{"compound": "ReDy3O7", "space_group": "No. 20", "method": "DFT-r2SCAN", "energy separation to the next valence band of the same spin [eV]": 0.18}
{"compound": "RbZn(HSeO3)2Cl", "space_group": "P2/c", "method": "DFT-r2SCAN", "volume [Å^3/atom]": 15.9, "measured": "volume 15.89 Å³/atom (293 K, diffraction)"}
{"compound": "GaIrRhSc", "space_group": "No. 47", "method": "DFT-r2SCAN", "(ρλ)_max (worst transport axis) [×10⁻¹⁶ Ω m²]": 47.8}
{"compound": "LaMgCu2Ge2", "space_group": "P-3m1", "method": "DFT-r2SCAN", "calculated VBM–CBM gap [eV]": 0.00}
{"compound": "C15H13N3", "space_group": "No. 2", "method": "DFT-HSE06", "calculated Eg^dir [eV]": 3.87, "calculated band gap including spin-orbit coupling [eV]": 3.86}
{"compound": "SrRhOsO6", "space_group": "P312", "method": "DFT-r2SCAN", "electron eff. mass (ab plane) [m₀]": 1.3, "me*[001] [m₀]": 25}
{"compound": "InAu3Ag2", "space_group": "No. 59", "method": "DFT-r2SCAN", "R at λ = 450 nm [%]": 57, "R at λ = 550 nm [%]": 82, "R at λ = 633 nm [%]": 86, "R at λ = 650 nm [%]": 86}
{"compound": "MnSrF5", "space_group": "No. 15", "method": "r2SCAN+U", "mean Sr Bader volume [Å^3]": 17.1, "mean Mn Bader volume [Å^3]": 7.6, "mean F Bader volume [Å^3]": 16.7}
{"compound": "La6PdSn2", "space_group": "P-62m", "method": "DFT-r2SCAN", "(ρλ)_max (worst transport axis) [×10⁻¹⁶ Ω m²]": 63.2}
{"compound": "Be3Co", "space_group": "No. 139", "method": "DFT-r2SCAN", "CIELAB lightness L*": 77, "a* (CIELAB colour)": 2, "CIE b*": 5, "colour coordinate C* (CIELAB)": 5}
{"compound": "InAu2Pd5Ca2", "space_group": "No. 127", "method": "DFT-r2SCAN", "imaginary part of the interband dielectric function at 0.5 eV": 80, "imaginary part of the interband dielectric function at 0.75 eV": 42, "imaginary part of the interband dielectric function at 1 eV": 28, "imaginary part of the interband dielectric function at 1.25 eV": 21, "imaginary part of the interband dielectric function at 1.5 eV": 18, "imaginary part of the interband dielectric function at 2 eV": 15}
{"compound": "MoTaTe4", "space_group": "No. 31", "method": "r2SCAN+rVV10", "bulk modulus K [GPa]": 48}